When the (100) surface of CsAgCl2 (P4/nmm) (9.9 Å film) is calculated with HSE, the ionization potential is 6.3 eV.
We ran MS2 on a nanosheet of LiScI4 (C2/m, no. 12) (2-layer-thick film) (remark: doubtful) and found that its electron effective mass m* is 0.83 m₀.
We ran r²SCAN+rVV10 on CaPtIn5 (P4/mmm) and found that its density of states N(E) averaged over approximately E_F ± 0.4 eV is 0.314 states/eV per atom.
When Rb2PdAgF6 (I4/mmm, no. 139) is calculated with PBEsol+DMFT, the long-time d-shell moment in the paramagnet (maximum over sites) is 1.173 μ_B and the max. d-shell μ_inst is 1.563 μ_B.
As measured, AgAlO2 (Pna21) has a band gap of 2.95 eV (powder). We ran BLYP on AgAlO2 (silver aluminate) (Pna2_1, no. 33) and found that its calculated width of the largest electronic gap close to E_F is 0.965 eV and its calculated gap between the highest occupied and lowest unoccupied levels is 0.965 eV.
We ran r²SCAN+D3(BJ)-ATM on the point defect Cu_i[0] in SrSnP2O8 (P-3, no. 147) (36-atom cell, μ_i = μ_i(pure element)) and found that its defect formation energy is 3.7 eV.
When a neutral S vacancy (site 1 of 2) in Cd3STe2 (P3m1) (48-atom cell, from the pure elements) is calculated with r²SCAN+SOC (remark: doubtful: it includes the strain energy of another functional's geometry), the defect formation energy is 2.8 eV.
We ran r²SCAN on Lu substituting for Nb in Nb4O5 (P42/nmc) (1 in 16) and found that its lattice parameter along the a axis is 6.682 angstrom, its length of lattice vector c is 4.864 angstrom, its ⟨d_NN⟩ (dopant site, 5-fold coordination) is 2.177 angstrom and its relative change in mean atomic volume is 1.748 %.
When GaAl7N7As (Pm, no. 6) is calculated with r²SCAN, the lattice parameter along the a axis is 5.164 angstrom, the lattice parameter b is 3.216 angstrom and the length of lattice vector c is 11.24 angstrom.
We ran r²SCAN on the point defect F_O in Sr3MgO (Pm-3m, no. 221) (substituted fraction x = 1/8) and found that its lattice parameter along the a axis is 5.331 angstrom, its ⟨d_NN⟩ (dopant site, 6-fold coordination) is 2.803 angstrom and its relative change in mean atomic volume is 1.456 %.
When the (10-10) surface of Sc4RuCu2Ga (R-3m, no. 166) (6.6 Å thick film) is calculated with r²SCAN, the vacuum work function is 3.5 eV.
When the point defect N_i[0] in IrCo6Pt (P-6m2, no. 187) (24-atom cell, μ_i = μ_i(pure element)) is calculated with SevenNet-l3i5 (machine-learned potential), the defect formation energy is 0.7 eV.
When the point defect C_N (next to 3 Hf and 3 Mo) in HfZrMoN3 (P6_3mc, no. 186) (substituted fraction x = 1/24) is calculated with HSE, the density of states N(E) averaged over approximately E_F ± 0.4 eV is 0.362 states/eV per atom.
We ran GGA-PBEsol on the (11-20) surface of LaZrNi2Ge2 (P-3m1, no. 164) (6.3 Å thick film) and found that its specific surface energy is 1.8 J/m².
When the (110) surface of TiTaMoRh (F-43m) (6.6 Å film) is calculated with r²SCAN+SOC, the vacuum work function is 4.6 eV.
When the point defect Te_Se[0] in a sheet of Pt3TeS4Se (supercell of 36 atoms) is calculated with rev-vdW-DF2 (remark: doubtful), the ionization potential is 5.3 eV.
When Sc3AuO6 (P-1, no. 2) is calculated with MACE-MPA-0 (machine-learned potential), the V/N is 12 Å3/atom.
When Nb4CrFeB4 (P4/m, no. 83) is calculated with DFT-LDA, the V/N is 11 Å3/atom.
When the point defect Al_Ge in CrCoGe (P6_3/mmc, no. 194) (substituted fraction x = 1/12) is calculated with GGA-PBEsol, the energy of substitution is 0.2 eV.
When NdNi2P2 (I4/mmm, no. 139) is calculated with MS-PBEl (remark: doubtful: the cell isn't fully relaxed), the magnetic moment per atom is 0.6 μB per atom.
We ran HISS on the (0001) surface of Sr3MnN3 (P63/m) (7.8 Å film) and found that its magnetic moment per atom is 0.2 μB per atom.
When the (001) surface of Ag4Al3 (C2/m, no. 12) (13.0 Å thick film) is calculated with HSE12s, the density of states N(E) averaged over approximately E_F ± 0.2 eV is 0.269 states/eV per atom.
When I substituting for Te (site 9 of 9) in Zn10STe9 (Cm) (5.56% I) is calculated with r²SCAN, the lattice parameter along the a axis is 35.10 angstrom, the lattice parameter b is 4.308 angstrom, the length of lattice vector c is 7.433 angstrom, the ⟨d_NN⟩ (dopant site, 4-fold coordination) is 2.864 angstrom and the relative change in mean atomic volume is 1.498 %.
When SbSe11Cl6 (Cm, no. 8) (dopants on mutually distant sites) is calculated with r²SCAN+D3(BJ) (remark: doubtful: the cells may differ in a second way, such as a distortion that only some of them made, so their differences needn't come from the stated change), the calculated width of the largest electronic gap close to E_F is 0.815 eV and the calculated gap between the highest occupied and lowest unoccupied levels is 0.815 eV.